Simulation summary

formula, symmetry, system, lab value, functional, remark, result
LaTaO4, Cmc21, "(010) surface, 7.5 Å film", -, DFT-PBE, -, E_vac − E_VBM 6.31 eV
trigonal Ge₇C, P3m1, -, -, DFT-r2SCAN, -, density of states N(E) averaged over approximately EF ± 0.4 eV 0.105 states/eV per atom
tetragonal SrZn₂Ag(110) slab, P4/mmm, 7.3 Å film, -, DFT-PBEsol, -, surface energy 0.48 J m⁻²
monoclinic indium(II) selenide, -, "isolated sheet, 2 layers", -, r²SCAN+D3(BJ), -, average electron effective mass 0.35 m_e
CoPdSi2, P21, "(100) surface, 9.2 Å film", -, DFT-r2SCAN, -, density of states N(E) averaged over approximately EF ± 0.2 eV 0.414 states/eV per atom
monoclinic FeC₂N₂S₂, C2/m, "isolated sheet, 2 layers", -, rev-vdW-DF2, -, vacuum work function 5.28 eV
trigonal NbMo₃C₂N₂, P3m1, -, -, DFT-r2SCAN, -, density of states N(E) averaged over approximately EF ± 0.4 eV 0.278 states/eV per atom
orthorhombic KCuS₂, Cmcm, -, -, PBEsol+D3(BJ), doubtful: it includes the strain energy of another functional's geometry, ΔHf -0.56 eV/atom
orthorhombic TiGeSi(110) slab, F222, 6.4 Å film, -, DFT-PBEsol, -, vacuum work function 4.65 eV
NbMo, Cmmm, "(010) surface, 6.9 Å film", -, DFT-r2SCAN, -, density of states N(E) averaged over approximately EF ± 0.2 eV 0.998 states/eV per atom
rhombohedral K₂ClI(11-20) slab, R-3m, 9.1 Å film, -, DFT (LDA), -, calculated energy gap 3.64 eV
orthorhombic Nb₄C₃N, Fmm2, "neutral N antisite on the C site (NC) (site 1 of 2), 24-atom cell", -, DFT-PBE, -, average outward movement of the atoms coordinating the defect site 0.005 angstrom; largest displacement of a host atom 0.014 angstrom
tetragonal potassium chloropalladite, P4/mmm, under +0.75% of biaxial strain in the (001) plane, "unstrained K2PdCl4 (P4/mmm): a = 7.075, c = 4.112 Å (X-ray diffraction)", DFT-PBEsol, -, a 7.037 angstrom; unit cell dimension c 4.075 angstrom
trigonal SnGe₃, P3m1, "Sb substitutional on Sn (SbSn), 11.1% Sb", -, DFT-r2SCAN, doubtful, density of states N(E) averaged over approximately EF ± 0.4 eV 0.132 states/eV per atom
HgZn7Se7S, Pm, -, -, DFT-PBE, -, harmonic average of the effective mass of holes over crystal directions 0.243 m_e; ΔH_mix relative to HgZn₇S₈ (Pm) and HgZn₇Se₈ (Pm) 2.982 meV atom⁻¹
Nb₂CS₂, -, isolated sheet, -, DFT (LDA), -, vacuum work function 5.75 eV
monoclinic WMoO₆, Pm, "isolated sheet, 2 layers", -, rev-vdW-DF2, -, mean nearest-neighbor separation 1.787 angstrom; thickness between the outermost atoms 13.56 angstrom; avg. interlayer spacing 7.210 angstrom
monoclinic Mg₂ZnCuO₄, Pm, -, -, MACE-MPA-0 (machine-learned potential), doubtful: the cell and its end members may not have kept one structure, ΔH_mix relative to MgZnO₂ (Pmn21) and MgCuO₂ (Pmn21) 41.71 meV atom⁻¹
trigonal Cs₂NbF₆, P-3m1, "neutral Cs monovacancy (VCs), 27-atom cell", -, DFT-PBE, -, average outward movement of the atoms coordinating the defect site 0.075 angstrom; largest displacement of a host atom 0.291 angstrom
Co2Ni2HfZrSi4, C222, -, -, MACE-MPA-0 (machine-learned potential), -, V/N 13.6 A^3/atom
hexagonal GaTe, P63/mmc, "sheet, 4 layers", GaTe (C2/m): ionisation energy 4.95 eV, optB86b-vdW, -, E_vac − E_VBM 4.76 eV
PtCu2, I4/mmm, "neutral Pt-on-Cu antisite, 27-atom cell, Pt-rich", -, PET-OMat-S (machine-learned potential), -, defect formation enthalpy ΔHf -0.13 eV
monoclinic Hg₇SeSTe₅, Cm, -, -, Stillinger-Weber (force field), -, V/N 31.5 A^3/atom
cubic AgSe(110) slab, F-43m, 6.2 Å film, -, DFT-PBEsol, -, density of states N(E) averaged over approximately EF ± 0.2 eV 1.353 states/eV per atom